Calculated properties

At the DFT (r2SCAN) level, the La-F pair (La_Hf–F_O) in monoclinic HfO2 (P2_1/c) shows a metastable transition level above valence band (0/-1) of 4.76 eV and a metastable transition level above valence band (-1/-2) of 4.70 eV.
At the r²SCAN+rVV10 level, a neutral vacancy on the Na sublattice in Na4CP2O7·2H2O (P-4) (4h position, fractional coordinates 0.03, 0.3, 0.14, under sodium-rich conditions) shows a formation energy of 4.32 eV.
At the hybrid DFT (HSE06) level, Sn on the In site in luzonite-type In0.75Ga0.25As (P-43m) shows a transition level above valence band (+1/0) of 0.58 eV and a transition level below conduction band (+1/0) of 0.00 eV.
At the hybrid DFT (HSE06) level, the O-O pair (O_As–O_As) in zinc blende AlAs (F-43m) (remark: the host may rearrange around O_As–O_As(-2); shallow levels aren't counted) shows a lowest stable charge of -2 e.
At the DFT (r2SCAN) level, FeNb4S8 (P6_3/mmc) shows a formation energy of -1.21 eV per atom.
At the DFT (r2SCAN) level, the (110) NaY(BH4)4 surface (C222_1) (Na-terminated, with 3 H beneath, from the bulk band edges) shows an ionization potential of 8.10 eV.
At the hybrid DFT (HSE06) level, a substitutionally disordered alloy of Cu2CdSnTe3Se (I-42m) shows a calculated band gap with spin-orbit coupling of 0.49 eV and a calculated gap bowing of 0.26 eV.
At the hybrid DFT (HSE06) level, a substitutionally disordered alloy of Ge0.938Pb0.062Se (Pnma) shows a gaps to the conduction edge at other points (near k = (0, 0.38, 0)) of 1.47 eV, a gaps to the conduction edge at other points (near k = (0, 0.31, 0.23)) of 1.56 eV, a gaps to the conduction edge at other points (zone-boundary point k = (0, 0.5, 0)) of 1.70 eV and a gaps to the conduction edge at other points (near k = (0, 0, 0.32)) of 1.82 eV.
According to hybrid DFT (HSE06), the C-P pair (C_i–P_C) in 4H-SiC (remark: P_C–C_i(+3) has rearranged away from the named sites) has a net spin moment (charge +3) of 0 μB.
According to DFT (r2SCAN), the (100) CuCd2(PO4)2 surface (P-1) (terminated by a half-occupied layer of Cu, with O beneath) has a moment within spheres of topmost atoms (Cu) of 0.65 μB.
According to r²SCAN with HSE06 band edges, Mg on In's site in InAlN2 (I-42d) (remark: further charges may be stable) has a transition level above valence band (0/-1) of 0.59 eV and a transition level below conduction band (0/-1) of 1.94 eV.
At the r²SCAN+rVV10 level, the (001) C12H12Br3N2Sb surface (P-1) (Br-terminated, with HBr beneath, from the bulk band edges) shows an electron affinity of 3.14 eV.
According to DFT (r2SCAN), the (101) surface of SrSnO3 (Imma) (ending in Sr2O2 over O, from the bulk band edges) has an electron affinity of 1.89 eV.
According to DFT (r2SCAN), Ba2Si3O8 (P2_1) has a formation energy of -3.20 eV per atom. Experimentally, Ba2Si3O8 (P21/c) has a formation enthalpy of -4194 kJ/mol (298 K, calorimetry).
According to r²SCAN with HSE06 band edges, a vacancy on the Mg sublattice in Na6MgS4 (P6_3mc) (remark: further charges may be stable) has a zero phonon line (electron capture at charge 0) of 2.06 eV, a relaxation energy (electron capture at charge 0) of 2.24 eV, a mean phonon energy (electron capture at charge 0) of 26 meV, a lower bound on the Huang Rhys factor (electron capture at charge 0) of 86.2 and a classical barrier to nonradiative capture (electron capture at charge 0) of 0.00 eV.
At the DFT (r2SCAN) level, the (10-10) Zr3RhPd2Al3 surface (P-62m) (Zr-terminated, with Pd beneath) shows a tensile surface stress averaged over directions of 1.1 N/m.